Compound, Symmetry, Case, Method, Remark, Result, experiment
ordered PtS0.5Se1.5, P21/m, -1% [001] uniaxial strain, GFN1-xTB (tight binding), doubtful: it relaxed to a cell whose proportions differ from the given one's by over 8%, density of states N(E) averaged over approximately EF ± 0.4 eV 0.142 states/eV per atom; E(ε) − E(0) 0.067 meV per atom; σ_uniaxial (tensile > 0) -0.110 GPa, -
fct FePt, -, -, PBEsol, -, density of states N(E) averaged over approximately EF ± 0.4 eV 1.145 states/eV per atom; largest single-site spin moment (m_max) 2.906 Bohr magnetons, "ordered moment = 2.8 μB (for Fe, by neutron diffraction, on a bulk sample)"
LiPbTiH6, P4/nmm, -, rSCAN, -, density of states N(E) averaged over approximately EF ± 0.4 eV 0.234 states/eV per atom; spin polarization ratio near the Fermi energy 80.04 %; largest single-site spin moment (m_max) 0.770 Bohr magnetons, -
Hf5Ta3Si8, Pmm2, -, r²SCAN, -, density of states N(E) averaged over approximately EF ± 0.4 eV 0.451 states/eV per atom, -
NiO, P4/nmm, lattice parameters set to GeO values, rev-vdW-DF2, -, density of states N(E) averaged over approximately EF ± 0.4 eV 1.223 states/eV per atom, -
Ir2CoRuSi8, P2/m, +3% [010] uniaxial strain, r²SCAN, -, density of states N(E) averaged over approximately EF ± 0.4 eV 0.393 states/eV per atom; E(ε) − E(0) 2.515 meV per atom; σ_uniaxial (tensile > 0) 1.743 GPa, -
Al12Mo, Im-3, -, AM05, -, density of states N(E) averaged over approximately EF ± 0.4 eV 0.318 states/eV per atom, -
TaSi3C4, P3m1, "+3% uniaxial strain along [11-20], other dimensions held", WC, -, density of states N(E) averaged over approximately EF ± 0.4 eV 0.154 states/eV per atom, -
B6N5Sb, Cm, -, LDA, -, density of states N(E) averaged over approximately EF ± 0.4 eV 0.074 states/eV per atom, -
PbSnSi4Ge6, Pm, (010) in-plane biaxial strain of -3%, optB88-vdW, -, density of states N(E) averaged over approximately EF ± 0.4 eV 0.061 states/eV per atom; E(ε) − E(0) 19.14 meV per atom; average in-plane stress (tensile positive) -4.118 GPa, -
ordered NiGe0.5Si0.5, P21/m, (001) in-plane biaxial strain of +2%, PBE, -, density of states N(E) averaged over approximately EF ± 0.4 eV 0.278 states/eV per atom, -
Ta2NS, Amm2, "+2.4% uniaxial strain along [010], other dimensions held", PBEsol, -, density of states N(E) averaged over approximately EF ± 0.4 eV 0.454 states/eV per atom; E(ε) − E(0) 7.254 meV per atom; σ_uniaxial (tensile > 0) 7.082 GPa, -
ZrMo3N4, P-3m1, P3m1 order with 12% unlike pairs, r²SCAN+rVV10, -, density of states N(E) averaged over approximately EF ± 0.4 eV 0.382 states/eV per atom; energy relative to the P-3m1 ordering 0.000 meV per atom, -
Ni2Ge, Pnma, "-3% biaxial strain in the (100) plane, other dimensions held", WC, -, density of states N(E) averaged over approximately EF ± 0.4 eV 0.433 states/eV per atom; E(ε) − E(0) 34.15 meV per atom; average in-plane stress (tensile positive) -16.61 GPa, -
Sn3Cu2Au, Cm, (001) in-plane biaxial strain of +0.75%, PBE, -, density of states N(E) averaged over approximately EF ± 0.4 eV 0.383 states/eV per atom; E(ε) − E(0) 0.720 meV per atom; average in-plane stress (tensile positive) 0.776 GPa, -
Cu2Ru4Ta3Ti3, P-3m1, (0001) in-plane biaxial strain of -2.4%, PBE, "doubtful: the average over energy may be far from the value at the Fermi level itself, and can even change the other way", density of states N(E) averaged over approximately EF ± 0.4 eV 0.599 states/eV per atom, -